Q: What does PET-MAD-S 1.6 (machine-learned potential) give for W3MoO12 [I4mm] (+1% biaxial strain in the (110) plane)?
A: The energy relative to the unstrained cell is 1.585 meV/atom and the mean in-plane stress, positive in tension is 1.830 GPa.

Q: What does MACE-MPA-0 (machine-learned potential) give for Y3As2 [R-3m]?
A: The lowest optical phonon at the zone centre (negative if imaginary) is 75.36 cm⁻¹.

Q: What does GGA-PBEsol give for europium cobalt rhodium phosphide (EuCoRh₄P₂) [Immm, orthorhombic]?
A: The energy of formation is -0.78 eV/atom.

Q: What does r²SCAN give for Zr2PdSi2 [P4/mbm]?
A: The density of states within about 0.2 eV of the Fermi level is 0.376 states/eV per atom.

Task: estimate the MACE-MPA-0 (machine-learned potential) result for In5Ga3P8 [C2/m].
Answer: shear modulus (Hill average) 41.97 GPa, Young's modulus (Hill average) 108.7 GPa, Poisson's ratio (Hill average) 0.295, longitudinal speed of sound in a polycrystal 5.115 km/s, transverse speed of sound in a polycrystal 2.758 km/s and elastic Debye temperature 341.1 K

Q: What does TPSS give for iridium cobalt ruthenium silicide (IrCo₂RuSi₄) [Pmmm, orthorhombic] (at 15 GPa)?
A: The density of states within about 0.2 eV of the Fermi level is 0.394 states/eV per atom.

Q: What does r²SCAN give for SnGeIn4Se8 [R3m]?
A: The energy of formation is -0.50 eV/atom.

Task: estimate the HSE result for L10 AuCu [P4/mmm] (-0.8% uniaxial strain along [110]).
Answer: density of states within about 0.2 eV of the Fermi level 0.232 states/eV per atom

Q: What does MACE-MPA-0 (machine-learned potential) give for Ni₄In₃ intermetallic [I4/mmm, tetragonal] (remark: doubtful: it relaxed to a cell whose proportions differ from the given one's by over 8%)?
A: The energy of formation is 0.02 eV/atom.

Q: What does r²SCAN give for barium tin fluoride (BaSnF₆) [Fm-3m, cubic]?
A: The mean electron mass is 0.74 m_e.

Q: What does PBEsol+SOC give for MgNbCu₂ intermetallic [Fm-3m, cubic]?
A: The density of states within about 0.2 eV of the Fermi level is 0.556 states/eV per atom.

Q: What does r²SCAN give for La2Rh3Zn [R-3m]?
A: The volume is 18.9 Å³/atom.

Task: estimate the GGA-PBEsol result for Nb₂Ir₂GaBi intermetallic [I-42d, tetragonal].
Answer: lowest optical phonon at the zone centre (negative if imaginary) 80.49 cm⁻¹

Task: estimate the MACE-MPA-0+D3(BJ) (machine-learned potential) result for rubidium potassium cadmium oxide (RbKCdO₂) [I4mm, tetragonal].
Answer: shear modulus (Hill average) 11.94 GPa, Young's modulus (Hill average) 31.50 GPa, elastic constant C11 39.18 GPa, elastic constant C12 17.08 GPa, elastic constant C13 20.98 GPa and elastic constant C33 80.73 GPa

Task: estimate the r²SCANh result for PdTe₂Br₆ [P-1, triclinic] (at 2 GPa).
Answer: calculated smallest direct gap 2.038 eV

Task: estimate the MACE-MPA-0 (machine-learned potential) result for BaGe₄O₉ [P321, trigonal] (-1.6% biaxial strain in the (11-20) plane).
Answer: volume 13.6 Å³/atom
In experiments on unstrained BaGe4O9 (P3), the volume is 13.17 Å³/atom (diffraction).